LaNi2AsN (Cmcm, orthorhombic); r2SCAN-L; DOS within ~0.2 eV of EF 0.710 states/eV per atom
Ti3HfCN3 (P4/mmm, tetragonal), +1.5% uniaxial strain along [110]; OFR2; DOS within ~0.2 eV of EF 0.394 states/eV per atom
Ba-Eu-Ir-Zn compound BaEuIrZn6 (P3m1, trigonal); r2SCAN+SOC; DOS within ~0.2 eV of EF 0.655 states/eV per atom; largest local magnetic moment (spin contribution) 6.462 Bohr magnetons; maximum magnitude of the site-projected orbital moment 0.315 Bohr magnetons
Sr-Ca-Zn compound Sr4CaZn (P4/mmm, tetragonal); rev-vdW-DF2; DOS within ~0.2 eV of EF 1.144 states/eV per atom
tantalum nitride Ta4N5 (I4/m, tetragonal), -2% biaxial strain in the (100) plane; DFT (PBEsol); DOS within ~0.2 eV of EF 0.172 states/eV per atom; energy difference ΔE with respect to the unstrained lattice 22.28 meV/atom; average in-plane stress (tensile positive) -16.48 GPa
Mn-Pt compound MnPt7 (Cmmm, orthorhombic); DFT (r2SCAN); DOS within ~0.2 eV of EF 1.023 states/eV per atom; near-EF spin polarization 13.70 %; largest local magnetic moment (spin contribution) 3.928 Bohr magnetons
Cd-Cu compound CdCu (P4/mmm, tetragonal); DFT (r2SCAN); DOS within ~0.2 eV of EF 0.244 states/eV per atom; mean magnitude of the group velocity on the Fermi surface 14.33 10⁵ m/s
Zr4Te5S (C2/m), +3% biaxial strain in the (010) plane; DFT (LDA); DOS within ~0.2 eV of EF 0.365 states/eV per atom
TiNb3CN3 (P3m1, trigonal), -0.8% biaxial strain in the (0001) plane; DFT (r2SCAN); DOS within ~0.2 eV of EF 0.410 states/eV per atom; energy difference ΔE with respect to the unstrained lattice 1.458 meV/atom; average in-plane stress (tensile positive) -2.606 GPa
Ag-Co compound Ag3Co5 (Pmm2, orthorhombic); mTASK; DOS within ~0.2 eV of EF 0.571 states/eV per atom; near-EF spin polarization -61.26 %; largest local magnetic moment (spin contribution) 2.129 Bohr magnetons
Cr-Pt-Ni compound CrPt4Ni3 (I4/mmm, tetragonal), -2.4% uniaxial strain along [001]; hybrid DFT (HSE06); DOS within ~0.2 eV of EF 0.371 states/eV per atom; near-EF spin polarization -45.96 %; largest local magnetic moment (spin contribution) 3.017 Bohr magnetons
IrTeBr (Pmmn); r2SCAN-L; DOS within ~0.2 eV of EF 0.159 states/eV per atom
Mo-Rh-Pt compound Mo4RhPt (F-43m, cubic); DFT (LDA); DOS within ~0.2 eV of EF 0.799 states/eV per atom
Ti-Co-Pt compound TiCo4Pt3 (I4/mmm, tetragonal), at 9 GPa; LAK (remark: doubtful); DOS within ~0.2 eV of EF 0.783 states/eV per atom; near-EF spin polarization -43.12 %; largest local magnetic moment (spin contribution) 1.961 Bohr magnetons
A15 V3Pb; DFT (LDA); DOS within ~0.2 eV of EF 1.582 states/eV per atom
Ti-Ta-Al compound TiTaAl (P6_3/mmc, hexagonal); rVV10; DOS within ~0.2 eV of EF 0.411 states/eV per atom
γ′-tetracobalt nitride, -2% uniaxial strain along [001]; DFT (PBEsol); DOS within ~0.2 eV of EF 1.335 states/eV per atom; near-EF spin polarization -77.27 %; largest local magnetic moment (spin contribution) 1.894 Bohr magnetons; magneto-crystalline anisotropy energy per atom (positive values indicate an easy axis) 0.012 meV/atom; MAE per unit volume (positive for easy-axis anisotropy) 0.189 MJ/m³; orbital magnetic moment of the most magnetic element 0.063 Bohr magnetons; vs experiment: Co4N (Pm-3m): ordered moment = 1.48 μB (film, for Co, 300 K, XMCD)
Pt-Ni-Cd compound Pt3Ni3Cd2 (Pmmm, orthorhombic); DFT (LDA); DOS within ~0.2 eV of EF 1.063 states/eV per atom; near-EF spin polarization -28.93 %; largest local magnetic moment (spin contribution) 0.471 Bohr magnetons
cadmium copper oxide CdCu2O3 (Cmmm, orthorhombic); WC; DOS within ~0.2 eV of EF 0.318 states/eV per atom
Zr4Ti2BSb2 (Amm2, orthorhombic), +2% biaxial strain in the (100) plane, other dimensions held; DFT (PBEsol); DOS within ~0.2 eV of EF 0.429 states/eV per atom; energy difference ΔE with respect to the unstrained lattice 13.79 meV/atom; average in-plane stress (tensile positive) 5.672 GPa
Lu-Pd-Ni compound Lu3PdNi2 (P4/mmm, tetragonal), +2% biaxial strain in the (100) plane; MS0; DOS within ~0.2 eV of EF 0.631 states/eV per atom
Ta3ZnN (Cmcm); DFT (PBEsol); DOS within ~0.2 eV of EF 0.404 states/eV per atom; Hill shear modulus 102.7 GPa; modulus of elasticity (Hill average) 269.8 GPa; isotropic Poisson ratio (VRH) 0.314; isotropic aggregate VP 5.058 km/s; transverse sound velocity vt of the polycrystalline aggregate 2.634 km/s
rhenium silicide Re5Si (Cmmm, orthorhombic); AM05; DOS within ~0.2 eV of EF 1.010 states/eV per atom
manganese(II) nitride (Mn3N2) (I4/mmm, tetragonal); OFR2 (remark: not the ground state); DOS within ~0.2 eV of EF 0.649 states/eV per atom; near-EF spin polarization -43.30 %; largest local magnetic moment (spin contribution) 2.848 Bohr magnetons; vs experiment: ordered moment = 3.4 μB (for Mn, 11 K, neutron powder diffraction)